First-principles data

Compound & Symmetry & Case & Method & Remark & Result & lab value \\
\hline
N4 Nb2 Ta1 V1 & P$\bar{6}$m2 & P$\bar{6}$m2 site ordering, fraction of unlike pairs = 18% & PBEsol & - & density of states within about 0.4 eV of the Fermi energy 0.185 states/eV per atom; ΔE relative to the P3m1 ordered structure (9% unlike pairs) 0.780 meV/atom & - \\
Cu1 P2 & P2$_1$/c & uniaxially strained by +2.4% along [010] & PET-OMAD-S+D3(BJ) (machine-learned potential) & - & V/N 15.1 A^3/atom & unstrained Cu1 P2 (P21/c): volume 16.14 Å³/atom (diffraction) \\
Bi1 Cu1 Ni3 Sn2 & Cm & - & PET-OMat-S (machine-learned potential) & - & lowest zone-centre optic mode frequency (negative when imaginary) 62.44 cm^-1 & - \\
rutile MnF2 & P42/mnm & - & PBEsol & doubtful & calculated electronic band gap 1.91 eV & band gap 9.0 eV (rutile) \\
Ti2GeO6 & C222 & - & PBE & - & lowest zone-centre optic mode frequency (negative when imaginary) -33.94 cm^-1 & - \\
PdAu2Cu3Sn2 & Pm & - & PBE & - & V/N 16.7 A^3/atom & - \\
W2S3Se & P-6m2 & P-6m2 order with 20% unlike pairs & LDA & doubtful: it includes the strain energy of another functional's geometry & energy relative to the P3m1 ordering 0.816 meV/atom & - \\
Mg1 Se2 Zn1 & P3m1 & - & PBEsol+D3(BJ) & - & V/N 24.2 A^3/atom & - \\
C3 Nb1 Ta2 & P$\bar{3}$m1 & - & r2SCAN+D3(BJ) & doubtful & electronic DOS g(E$_F$) 0.277 states/eV per atom & - \\
Bi1 Nb1 O6 Pb2 & Pmm2 & - & MACE-MPA-0 (machine-learned potential) & without LO-TO splitting & maximum zone-center phonon frequency (no LO-TO splitting) 814 cm^-1 & - \\
PbSi3CGe3 & R3m & - & PBEsol & - & density of states within about 0.2 eV of the Fermi energy 0.272 states/eV per atom & - \\
Fe6 Ge3 Lu1 Si3 & P$\bar{6}$m2 & uniaxially strained by +1.6% along [0001] & PBE & - & calculated electronic band gap 0.00 eV & - \\